## (001) Ir2Mo surface (Cmcm), 10.9-Å-thick slab
r²SCAN results
calculated band gap: 0.00 eV

## Co6BSiGe (P-6)
GGA-PBEsol results
density of states within about 0.4 eV of the Fermi level: 1.114 states/eV per atom
spin polarisation near the Fermi level: -44.15 %
largest spin moment on one atom: 0.943 μB
magnetocrystalline anisotropy (positive for an easy axis): 0.012 meV/atom
magnetocrystalline anisotropy per volume (positive for an easy axis): 0.188 MJ/m³
orbital moment of the most magnetic element: 0.034 μB

## SrTe (P63/mmc), (10-10) surface, 11.9 Å film
r²SCAN results
electron affinity: 3.11 eV
observed: SrTe (Fm-3m): electron affinity = 2.4 eV (temperature dependence of conductivity and thermionic emission)

## W3Se2S3Te (Cm)
rev-vdW-DF2 results
formation energy: -0.66 eV/atom

## Ba4Cu4P2SbAs (Imm2)
r²SCAN results
remark: doubtful: it includes the strain energy of another functional's geometry
energy of mixing from Ba2Cu2PAs and Ba2Cu2PSb in the P-6m2 structure: 2.088 meV/atom

## ZrCoGe (P4/nmm), (100) surface, 7.6 Å film
MS0 results
remark: doubtful: it includes the strain energy of another functional's geometry
surface energy: 2.22 J/m2

## BiScCa2O6 (P21/c), substitutional Sn impurity at the Bi site, 1-in-4 replacement
OFR2 results
net spin moment of the cell: 1.001 μB
largest spin moment on one atom: 0.129 μB

## PtFeTiLi (F-43m)
GGA-PBEsol results
density of states within about 0.4 eV of the Fermi level: 1.003 states/eV per atom

## (100) InAg4Au surface (Cmmm), 4.1-Å-thick slab
GGA-PBEsol results
calculated band gap: 0.00 eV

## Ti3ZrCd8O16 (P2)
r²SCAN results
hole mass (harmonic mean over directions): 1.500 m_e
median energy of the optical transitions: 6.691 eV
energy of mixing from Cd2TiO4 and Cd2ZrO4 in the P4322 structure: 3.581 meV/atom

## ScRh3 (Pm-3m), (111) surface, 4.5 Å film
GGA-PBEsol results
work function: 4.50 eV

## Ni2MgSi2 (I4/mmm), substitutional Ge impurity at the Si site, 1-in-10 replacement
GGA-PBEsol results
substitution energy: 0.43 eV

## BaLaNi2As2 (P-3m1), (11-20) surface, 8.2 Å film
GGA-PBEsol results
density of states within about 0.2 eV of the Fermi level: 1.013 states/eV per atom

## bcc elemental tantalum, substitutional Ni, 1-in-32 replacement
r²SCAN results
remark: doubtful
density of states within about 0.4 eV of the Fermi level: 1.167 states/eV per atom

## (10-10) Al3AgTa2 surface (P63/mmc), 4.5-Å-thick slab
HSE results
remark: doubtful: it includes the strain energy of another functional's geometry
surface energy: 2.27 J/m2

## Pt4Ta4Si3Ge (Pm)
GGA-PBEsol results
formation energy: -0.70 eV/atom

## (100) PtMg2SrGe surface (I4mm), 4.4-Å-thick slab
SG4 results
work function: 2.70 eV

## Ba2Zn (I4/mmm), (110) surface, 11.5 Å film
GGA-PBEsol results
work function: 2.50 eV

## (100) Ni2RhFe surface (I4/mmm), 8.9-Å-thick slab
HSE results
net magnetic moment: 1.52 μB/atom

## NiCo5Fe6, film with its surfaces parallel to the (10-10) planes, ~10 Å slab cut parallel to the {211} planes of the cubic parent structure
BEEF-vdW results
net magnetic moment: 2.15 μB/atom

## (11-20) Ni3PdGeSi surface (P3m1), 7.9-Å-thick slab
HSEsol results
density of states within about 0.2 eV of the Fermi level: 0.409 states/eV per atom

## W4Ti4C5 (R3m)
r²SCAN results
density of states within about 0.4 eV of the Fermi level: 0.441 states/eV per atom

## cesium hexafluoroiodate(V) (R-3), substitutional O impurity at the F site, 1-in-18 replacement
HSE results
calculated widest gap near the Fermi level: 3.518 eV
calculated gap between filled and empty levels: 1.943 eV
net spin moment of the cell: 1 μB
largest spin moment on one atom: 0.240 μB

## Sc2S2Se (Immm)
GGA-PBEsol results
volume: 22.0 Å³/atom

## (010) Pt3FeV2 surface (Cmmm), 5.7-Å-thick slab
PET-OMat-S (machine-learned potential) results
remark: not the ground state
surface energy: 2.37 J/m2

## NiSc5Mg4 (P4/mmm)
r²SCAN results
density of states within about 0.4 eV of the Fermi level: 0.886 states/eV per atom

## NbC (P63/mmc), neutral C vacancy (site 1 of 2), 48-atom cell
r2SCAN+SOC results
density of states within about 0.4 eV of the Fermi level: 0.387 states/eV per atom

## Mo5NbCN5 (Pm)
r²SCAN results
mean distance from Mo to its 6 nearest neighbours: 2.185 Å

## SrBaGe3 (C2/c), substitutional Sn impurity at the Ge site (site 2 of 3), 1-in-18 replacement
r²SCAN results
lattice constant a: 4.919 Å
lattice constant b: 28.07 Å
lattice constant c: 4.215 Å
mean distance from the doped site to its 3 nearest neighbours: 2.760 Å
change in volume per atom: 1.561 %

## HP-clinoenstatite magnesium metasilicate, substitutional B impurity at the Si site, 1-in-8 replacement
LAK results
net spin moment of the cell: 1 μB
largest spin moment on one atom: 0.700 μB

## (101) GaPd2Y2 surface (P4/mbm), 11.5-Å-thick slab
GGA-PBEsol results
surface energy: 1.31 J/m2

## CuSc3 (Pnma)
GGA-PBEsol results
formation energy: -0.14 eV/atom